| formula | symmetry | method | result | experimental value |
|---|---|---|---|---|
| Mn4N3 | I4/mmm | DFT-r2SCAN | ρ 6.14 g/cc; energy relative to the most stable decomposition products 27 meV/atom; cohesion energy 4.46 eV/atom; density of states at the Fermi energy 0.34 per eV per atom | - |
| CuCrF6 | R-3 | DFT-HSE06 | calculated band gap 1.5 eV | - |
| ordered Mg0.25Zn0.75S | P-43m | DFT-HSE06 | calculated direct band gap 3.57 eV | Mg0.25Zn0.75S (alloy, P63mc): band gap = 3.95 eV (film, 300 K, optical transmission) |
| Ca3Bi2Te6 | R-3m | r2SCAN+rVV10 | net magnetic moment μ 0.0 μB per atom | - |
| LaPtBr | P-3m1 | DFT-r2SCAN | shear modulus 8 GPa; modulus of elasticity in tension 21 GPa | - |
| Ti3SnN2 | P63/mmc | DFT-r2SCAN | bulk modulus K 182 GPa | - |
| CdP2 | P-3m1 | DFT-HSE06 | calculated band gap 0.0 eV | CdP2 (P43212): band gap = 2.02 eV (single crystal, 293 K) |
| Dy5Mg2 | I4/mmm | DFT-PBEsol | E_f 0.0 eV/atom | - |